- ZnS [P3m1], (101̄0) in-plane biaxial strain of +2%, no out-of-plane cell relaxation: hybrid DFT (HSE06) calculated Eg (direct) 3.154 eV; vs experimental value: unstrained ZnS (sphalerite, F-43m): band gap = 3.6 eV
- Mg2SnS4 [I-42m]: WC calculated Eg (direct) 2.438 eV; vs experimental value: Mg2SnS4 (orthorhombic, Pnma): band gap = 2.05 eV (approximate)
- C₁₆H₁₁N₃ [P1̄], external pressure of 1 GPa: non-SCC DFTB+LJ (tight binding) calculated Eg (direct) 2.432 eV
- KNaCeCl₆ [Cm]: N12-SX calculated Eg (direct) 3.959 eV
- ordered ZnSn₀.₅Si₀.₅P₂ [I4̄]: SCAN+rVV10 calculated Eg (direct) 1.711 eV
- NaBeSb [P4/nmm]: PBE0 calculated Eg (direct) 1.703 eV
- Al₆C₃N₂ [R3̄m], -1% [11̄00] uniaxial strain: hybrid DFT (HSE06) calculated Eg (direct) 1.201 eV
- Mg₂FeH₆ [Fm3̄m]: hybrid DFT (HSE06) calculated Eg (direct) 4.268 eV, median optical transition energy E_med 8.630 eV
- cristobalite-type GeO₂ [P4₁2₁2]: hybrid DFT (HSE06) calculated Eg (direct) 5.552 eV, mh* (harmonic average over directions) 2.825 m_e; vs experimental value: GeO2 (rutile, P42/mnm): band gap = 4.68 eV
- AlB₃P₃As [Cm]: DFT (LDA) calculated Eg (direct) 0.840 eV
- C₁₂H₁₀O₂ [P2₁/c]: rVV10 calculated Eg (direct) 2.289 eV
- Li₅AgS₄ [C2/m]: hybrid DFT (HSE06) calculated Eg (direct) 1.544 eV, median optical transition energy E_med 2.781 eV
- C16H6S6 [C2/c], at 1.5 GPa: DFT (LDA) calculated Eg (direct) 1.659 eV
- Pb₇SnS₈ [Fm3̄m]: Hartree-Fock calculated Eg (direct) 4.764 eV
- Cs₂Tl₃I₂Br₃ [C2/m]: hybrid DFT (HSE06) calculated Eg (direct) 3.691 eV, mh* (harmonic average over directions) 0.914 m_e
- HfOSe [P4/nmm]: hybrid DFT (HSE06) calculated Eg (direct) 1.648 eV
- AuCl₃ [P2₁/c], external pressure of 4 GPa: PBE0@PBE calculated Eg (direct) 3.132 eV
- LaAsO₃ [R3m], in the LuAsO₃ lattice: hybrid DFT (HSE06) calculated Eg (direct) 5.043 eV, elastic modulus C11 161.4 GPa, elastic modulus C12 247.4 GPa, elastic modulus C13 117.9 GPa, elastic modulus C33 26.70 GPa, elastic modulus C44 -7.76 GPa
- BaCu2Se2 [Pnma], +1.5% biaxial strain in the (001) plane: evGW@r²SCAN calculated Eg (direct) 1.357 eV, median optical transition energy E_med 4.777 eV; vs experimental value: BaCu2Se2 (Pnma): optical gap = 1.8 eV (roughly, at room temperature, by optical transmission and diffuse reflectance, on a polycrystal)
- BaSbAsO₆ [P312]: hybrid DFT (HSE06) calculated Eg (direct) 5.092 eV
- C₆H₈N₂ [P2₁/c], external pressure of 4.5 GPa: HSE06+D3(BJ) calculated Eg (direct) 3.879 eV
- Mg2Hg3Te5 [I-4m2]: r²SCAN+rVV10 calculated Eg (direct) 0.670 eV
- AgAlP2SeS5 [P1]: B1WC calculated Eg (direct) 3.124 eV
- Ir2Sn2SeS [Pc], +1.2% biaxial strain in the (010) plane: hybrid DFT (HSE06) calculated Eg (direct) 1.345 eV, E_strained − E_unstrained 4.996 meV per atom, average in-plane stress (σxx + σyy)/2 (tensile > 0) 3.400 GPa
- SnF₄ [C2/c]: HSE06+D3 calculated Eg (direct) 5.465 eV
- HfOCl₂ [R3m], external pressure of 0.5 GPa: optB88-vdW calculated Eg (direct) 2.990 eV
- C7H9NO2S [P1], -0.75% biaxial strain in the (100) plane: vdW-DF2 calculated Eg (direct) 4.016 eV
- chalcopyrite CuAlS2 [I-42d], -0.5% biaxial strain in the (001) plane: hybrid DFT (HSE06) calculated Eg (direct) 3.216 eV, mh* (harmonic average over directions) 0.786 m_e, E_strained − E_unstrained 0.487 meV per atom, average in-plane stress (σxx + σyy)/2 (tensile > 0) -0.703 GPa; vs experimental value: unstrained CuAlS2 (I-42d): band gap = 3.45 eV, hole mass = 1.1 m_e (single crystal, heavy holes, topmost valence band V1, from exciton translation mass 1.0-1.3, exciton reflectivity analysis)
- Pb2Zn2SSe3 [R3m]: LDA+U calculated Eg (direct) 1.087 eV
- ordered Sn₀.₇₅Si₀.₂₅O₂ [I4̄2m]: DD-RSH-CAM calculated Eg (direct) 4.535 eV
- PSeCl [P2₁/m]: vdW-DF2 calculated Eg (direct) 0.697 eV
- TiPd₂O₆ [P3̄1m], in the ZrPd₂O₆ lattice: hybrid DFT (HSE06) calculated Eg (direct) 2.192 eV, GH 97.42 GPa, VRH Young's modulus 242.7 GPa, elastic modulus C11 325.4 GPa, elastic modulus C12 96.22 GPa, elastic modulus C13 100.6 GPa